Calculations on wurtzite zinc telluride (No. 186) (biaxially strained by +3% in the (11-20) plane) with r²SCAN (remark: without LO-TO splitting) yield a top zone-centre optical mode of 169 1/cm. In experiments on unstrained ZnTe (zinc blende, F-43m), the highest zone-centre phonon is 177 cm⁻¹ (single crystal, 300 K, off-resonance Raman).
With rigid-ion Morse (force field), we obtain for scandium orthoaluminate (ScAlO<sub>3</sub>) (No. 11) (biaxially strained by -1.5% in the (100) plane) an E<sub>strained</sub> − E<sub>unstrained</sub> of 4.295 meV atom⁻¹ and a mean in-plane stress (negative in compression) of -3.989 GPa.
With SevenNet-0 (machine-learned potential), we obtain for B<sub>2</sub>NRh<sub>2</sub>Sr (No. 139) an E<sub>f</sub> of -0.75 eV/atom.
With r²SCAN, we obtain for CoPt3Al4 (R3) (at 1.5 GPa) a lattice parameter a of 6.801 Å, a lattice parameter c of 8.278 Å, a density ρ of 11.30 g/cm^3, a mean nearest-neighbor separation of 2.484 Å, a shortest Pt–X distance (X in the first shell) of 2.498 Å and a maximum distance from Pt to its first-shell neighbors of 2.986 Å.
With r2SCAN+D3(BJ)-ATM, we obtain for Fr<sub>2</sub>I<sub>2</sub>K<sub>2</sub>O (No. 139) a volume per atom of 40.9 Å³ per atom.
Calculations on LiMgNaSe<sub>2</sub> (No. 119) with PBEsol yield an E<sub>f</sub> of -1.13 eV/atom.
With PBEsol, we obtain for CaO<sub>3</sub>W (No. 167) an E<sub>f</sub> of -2.40 eV/atom.
With PET-OMat-S (machine-learned potential), we obtain for LiNiRhSc (No. 216) a modulus of rigidity (Hill average) of 33.17 GPa, an isotropic Young's modulus in the Voigt–Reuss–Hill (VRH) scheme of 89.90 GPa, an elastic stiffness c11 of 128.6 GPa, an elastic stiffness c12 of 90.93 GPa, an elastic stiffness c44 of 48.46 GPa and a Poisson's ratio ν<sub>H</sub> in the Hill approximation of 0.355.
With PET-MAD-S 1.6 (machine-learned potential), we obtain for CoSiTi (No. 189) (uniaxial strain ε = +1.2% along [11-20]) a lowest ω<sub>opt</sub>(Γ) (< 0 if imaginary) of 75.53 1/cm.
With HSE06, we obtain for LiNbO3-type magnesium metasilicate a theoretical minimum direct band gap of 7.593 eV and a hole eff. mass (directional harmonic avg.) of 1.624 m0. As measured, MgSiO3 (enstatite, Pbca) has a band gap of 8.8 eV (300 K, normal-incidence specular reflectance).
Calculations on TaZn5 (P-62m) with PBEsol yield a lowest ω<sub>opt</sub>(Γ) (< 0 if imaginary) of 94.10 1/cm.
Calculations on CuHfInNi (No. 216) with HSE06 yield a K<sub>0</sub> of 142 GPa.
Calculations on Sm2ZnAl (P4/mmm, tetragonal) with PBEsol yield a polycrystalline P-wave velocity of 3.438 km/s, a polycrystalline transverse sound velocity of 1.985 km/s and a Debye characteristic temperature from elastic data of 226.8 K.
With r2SCAN+rVV10+SOC, we obtain for Sn4SSeTe2 (R3m) an E<sub>f</sub> of -0.35 eV/atom.
With PBEsol, we obtain for SrGaB2O6 (R-3) a volume per atom of 11.3 Å³ per atom.
Calculations on ordered Na<sub>0.5</sub>Li<sub>0.5</sub>NiO<sub>2</sub> (No. 2) with r²SCAN yield a mean interatomic distance between lithium and its 6 nearest neighbouring atoms of 2.223 Å.